- SbNbO4 (#65): DFT (r2SCAN) (remark: without LO-TO splitting) top zone-centre optical mode 674 cm-1
- Ga4Te2SeS (#6): DFT (PBE) crystal density 4.549 g/cm^3, mean distance to the closest neighbouring atom 2.504 Å, a-axis length 6.209 Å, b 4.022 Å, c 9.430 Å, angle between the a and c axes of the conventional cell 90.72 degrees
- Ga2CaAs2 (#166), +2% uniaxial strain along [11-20]: DFT (PBE) a-axis length 4.045 Å, c 25.09 Å, crystal density 4.560 g/cm^3, mean distance to the closest neighbouring atom 2.611 Å, min. As–1NN distance 2.547 Å, largest As–ligand distance in the first coordination shell 2.574 Å [experiment: unstrained Ga2CaAs2 (trigonal): density 4.793 g/cm³ (200 K, calculated from X-ray cell)]
- TiZrPb2O6 (#123): MACE-MPA-0+D3(BJ) (machine-learned potential) (remark: without LO-TO splitting) top zone-centre optical mode 738 cm-1
- NbLuO4 (#115): DFT (PBEsol) (remark: doubtful) effective mass of electrons 0.57 m_0
- A15 Nb3Sb, +1% biaxial strain in the (111) plane: DFT (r2SCAN) DOS near EF (about ±0.2 eV) 0.544 states/eV per atom, strain energy Es 3.125 meV per atom, ⟨σ∥⟩ (tension positive) 2.689 GPa
- Ni2In-type InCu2: DFT (PBEsol) crystal density 9.120 g/cm^3, mean distance to the closest neighbouring atom 2.569 Å, a-axis length 4.393 Å, c 5.270 Å, mean distance between the Cu site and its first-shell neighbors 2.784 Å [experiment: a = 4.278, c = 5.249 Å (Ni2In type)]
- K2Na2OBr2 (I4/mmm): SevenNet-l3i5 (machine-learned potential) formation energy -1.5 eV per atom
- CsGaTe2 (C2/c): PET-MAD-S 1.6 (machine-learned potential) average volume per atom 40 Å³ per atom [experiment: volume 38.40 Å³/atom (diffraction)]
- Al3Ga3Y2N8 (#6), on the lattice of In2Ga3Al3N8: DFT (PBEsol) mean distance to the closest neighbouring atom 1.927 Å, average distance from the Y site to its 4 nearest neighbors 2.145 Å
- HgMg2S3 (#156): DFT (PBE) (remark: doubtful: it includes the strain energy of another functional's geometry) formation energy -1.0 eV per atom
- W2SSe3 (#156): GFN1-xTB (tight binding) directionally averaged hole effective mass (harmonic mean) 0.759 m_0